Q: What does r2SCAN meta-GGA give for Rh3AgCu2Al2 (space group Pmmm)?
A: The DOS within ~0.2 eV of E_F is 0.376 states/eV per atom, the modulus of rigidity (Hill average) is 77.96 GPa, the isotropic Young's modulus in the Voigt–Reuss–Hill (VRH) scheme is 205.4 GPa, the ν_VRH is 0.317, the aggregate compressional wave velocity V_P is 5.603 km/s and the v_t (polycrystal) is 2.899 km/s.

Task: estimate the PET-OMat-S (machine-learned potential) result for MgSc2Se4 (space group P-42m).
Answer: K_0 25 GPa

Task: estimate the HLE17 result for In5AlP4As2 (space group P3m1) (+3% biaxial strain in the (11-20) plane) (remark: doubtful: the gap is so narrow that the bands may be crossed or inverted).
Answer: calculated bandgap energy 0.10 eV

Q: What does LAK give for AgCuAl2S4 (space group I-42m) (at 10 GPa)?
A: The calculated minimum direct band gap is 2.740 eV.

Task: estimate the SevenNet-0 (machine-learned potential) result for UPdIn (space group P-62m).
Answer: volume per atom 22.2 Å^3/atom

Task: estimate the DFT (PBEsol) result for BaPdSiGe2 (space group I4mm) (+1.5% biaxial strain in the (001) plane).
Answer: volume per atom 20.8 Å^3/atom

Task: estimate the DFT (PBEsol) result for Ti5V2 (space group R-3m).
Answer: volume per atom 15.6 Å^3/atom

Task: estimate the vdW-DF2 result for TiNbRu3Al3 (space group Pmm2).
Answer: DOS within ~0.2 eV of E_F 0.743 states/eV per atom

Task: estimate the MVS result for W2S3 (space group P21/m).
Answer: DOS within ~0.2 eV of E_F 0.269 states/eV per atom

Task: estimate the CHGNet 0.3.0 (machine-learned potential) result for Ti5Cu6Al (space group Immm) (-0.8% biaxial strain in the (010) plane).
Answer: volume per atom 14.2 Å^3/atom

Q: What does PET-OMat-S (machine-learned potential) give for Nd2MnReSn2 (space group P-4m2)?
A: The modulus of rigidity (Hill average) is 30.30 GPa, the isotropic Young's modulus in the Voigt–Reuss–Hill (VRH) scheme is 80.24 GPa, the C11 is 121.5 GPa, the C12 is 50.99 GPa, the C13 is 53.62 GPa and the C33 is 125.3 GPa.

Q: What does HSEsol give for HfNi2Zn (space group P4/mmm)?
A: The minimum optical phonon frequency ω_min at the Γ point (imaginary modes negative) is 106.2 cm-1.

Task: estimate the r2SCAN+rVV10 result for MnRh2Cd4 (space group P4/mmm).
Answer: volume per atom 18.3 Å^3/atom

Q: What does LAK give for BaAg2As2 (space group I4/mmm) (at 4 GPa)?
A: The DOS within ~0.2 eV of E_F is 0.302 states/eV per atom.

Q: What does DFT (PBEsol) give for Ni6IrCo (space group P4/mmm)?
A: The cell length a is 4.995 Å, the c is 3.511 Å, the ρ_calc is 11.44 g cm⁻³ and the average nearest-neighbor distance ⟨d_NN⟩ is 2.464 Å.

Task: estimate the SevenNet-0 (machine-learned potential) result for HgSbP (space group R3m) (remark: doubtful: it relaxed to a cell whose proportions differ from the given one's by over 8%).
Answer: K_0 17 GPa

Q: What does r2SCAN meta-GGA give for Y2OsPt3Si4 (space group P-4m2)?
A: The volume per atom is 16.9 Å^3/atom.

Q: What does r2SCAN meta-GGA give for Cd3S2Te (space group P-3m1)?
A: The ρ_calc is 6.420 g cm⁻³, the average nearest-neighbor distance ⟨d_NN⟩ is 2.810 Å, the cell length a is 3.996 Å, the c is 19.79 Å and the average distance from the Cd site to its 6 nearest neighbors is 2.839 Å.

Task: estimate the r2SCAN meta-GGA result for Sn3VN (space group C2/m) (remark: doubtful: the cells may differ in a second way, such as a distortion that only some of them made, so their differences needn't come from the stated change).
Answer: mean radius of the first coordination shell around the tin site 2.697 Å

Q: What does TASK give for Te2I (space group C2/m)?
A: The CBM effective mass is 0.30 m0.

Q: What does DFT (PBEsol) give for Ba3In2Ge4 (space group C2/m)?
A: The volume per atom is 28.2 Å^3/atom.

Q: What does MS-PBEl give for Ba2SrCaP2O (space group Cmme)?
A: The volume per atom is 27.8 Å^3/atom.

Q: What does LMBJ give for CsCuF6 (space group R-3)?
A: The calculated bandgap energy is 2.97 eV.

Q: What does SevenNet-0 (machine-learned potential) give for BaCaAsBr (space group R-3m)?
A: The volume per atom is 35.7 Å^3/atom.

Task: estimate the MS2 result for GaAl5P5As (space group P3m1) (-3.6% biaxial strain in the (0001) plane).
Answer: orientationally averaged effective hole mass (harmonic average) 0.403 m0

Task: estimate the DFT (PBEsol) result for ordered Ga0.6Al0.4P0.8As0.2 (space group R3m) (+1.5% biaxial strain in the (0001) plane).
Answer: orientationally averaged effective hole mass (harmonic average) 0.228 m0, E_strain 5.098 meV per atom and ⟨σ_∥⟩ (tension positive) 2.661 GPa

Task: estimate the HSE06 hybrid DFT result for ordered Sc0.25In0.25Al0.5N (space group Cmmm) (at 1.5 GPa).
Answer: calculated minimum direct band gap 3.730 eV

Task: estimate the SCAN result for HfPdFeGa (space group F-43m) (remark: not the ground state).
Answer: magnetization M 0.30 μB/atom

Task: estimate the rSCAN result for MoAlO2 (space group R-3m) (at 8 GPa).
Answer: DOS within ~0.2 eV of E_F 0.244 states/eV per atom and average Fermi velocity 6.865 10⁵ m/s

Task: estimate the Stillinger-Weber (force field) result for ZnS (space group P63mc) (+2% biaxial strain in the (0001) plane).
Answer: volume per atom 20.1 Å^3/atom
In experiments on unstrained ZnS (16-layer polytype, P63mc), the volume is 19.78 Å³/atom (diffraction).

Task: estimate the HSE06 hybrid DFT result for Nb2Se3 (space group P21/m) (+1.2% biaxial strain in the (100) plane).
Answer: calculated bandgap energy 0.00 eV
As measured, unstrained Nb2Se3 (P21/m) has a band gap of 0 eV (a metal, no gap).

Task: estimate the SevenNet-0 (machine-learned potential) result for PdNi2CuIn6 (space group Pm) (remark: without LO-TO splitting).
Answer: maximum zone-center phonon frequency (no LO-TO splitting) 187 cm-1